Simulation summary

[MACE-MPA-0+D3(BJ) (machine-learned potential)] hexagonal In2SeS (P-6m2, No. 187): volume per atom = 29 Å³/atom
[MACE-MPA-0 (machine-learned potential)] orthorhombic PbAl2SrO6 (Imm2, No. 44): volume per atom = 11 Å³/atom
[PET-MAD-S 1.6 (machine-learned potential)] tetragonal MoW3S12 (P4mm, No. 99): volume per atom = 28 Å³/atom
[LDA] rhombohedral Fe2OSe (R-3m, No. 166) (remark: not the ground state): volume per atom = 12 Å³/atom
[PET-OMAD-S (machine-learned potential)] rhombohedral NbScCS (R3m, No. 160), -2.4% uniaxial strain parallel to [0001]: volume per atom = 14 Å³/atom
[PBEsol] tetragonal Ni2Co5Fe9 (P4/mmm, No. 123), -2.4% uniaxial strain parallel to [100]: volume per atom = 11 Å³/atom
[PBE+D3(BJ)] AlB3N4 (Imm2): volume per atom = 10 Å³/atom
[PBEsol] AgInPBr (P2/m): volume per atom = 22 Å³/atom
[PBE] rhombohedral NiCo3Si8 (R-3m, No. 166), (0001)-plane biaxial strain: +1%: volume per atom = 13 Å³/atom
[PET-OMat-S (machine-learned potential)] rhombohedral TiHfC2 (R-3m, No. 166), (0001)-plane biaxial strain: -2.25%: volume per atom = 11 Å³/atom
[non-SCC DFTB (tight binding)] orthorhombic tridymite (silicon(IV) oxide) (C2221, No. 20), (100)-plane biaxial strain: +1%: volume per atom = 14 Å³/atom; vs experimental value: unstrained SiO2 (C2221): volume = 15.08 Å³/atom (diffraction)
[MACE-MPA-0 (machine-learned potential)] monoclinic Ni4WTi (C2/m, No. 12), (010)-plane biaxial strain: -1%: volume per atom = 12 Å³/atom
[PET-MAD-S 1.6 (machine-learned potential)] Cu3FeSi4 (R3), at 7.5 GPa: volume per atom = 12 Å³/atom
[PBEsol] tetragonal PbPd2Sc2 (P4/mbm, No. 127): volume per atom = 19 Å³/atom
[PBE] orthorhombic Sn7Co2La3 (Cmmm, No. 65): volume per atom = 25 Å³/atom; vs experimental value: volume = 24.28 Å³/atom (diffraction)
[RPBE+D3] tetragonal BiLiCd (P4/nmm, No. 129): volume per atom = 24 Å³/atom
[r²SCAN] Pt4Si3Ge (Pm), +3% biaxial strain in the (001) plane: volume per atom = 16 Å³/atom
[PBEsol] rhombohedral SnPbSe2 (R-3m, No. 166), at a pressure of 8 GPa: volume per atom = 24 Å³/atom
[PBEsol] trigonal Cu3PSb (P3m1, No. 156), at a pressure of 2 GPa: volume per atom = 16 Å³/atom
[PBEsol] orthorhombic Pt2Co3Fe3 (Pmmm, No. 47), +2.25% uniaxial strain parallel to [100]: volume per atom = 12 Å³/atom
[PBEsol] monoclinic Zn7MgO8 (Pm, No. 6): volume per atom = 12 Å³/atom
[PET-OMat-S (machine-learned potential)] cubic In3Lu (Pm-3m, No. 221): volume per atom = 25 Å³/atom; vs experimental value: volume = 23.59 Å³/atom (diffraction)
[r²SCAN] Ga3V3N8 (P-6), -1.6% uniaxial strain along [11-20]: volume per atom = 13 Å³/atom
[PBE+D3] cinnabar-type mercury monoxide, -0.75% uniaxial strain parallel to [1-100]: volume per atom = 16 Å³/atom; vs experimental value: unstrained HgO (Imm2): volume = 16.13 Å³/atom (diffraction)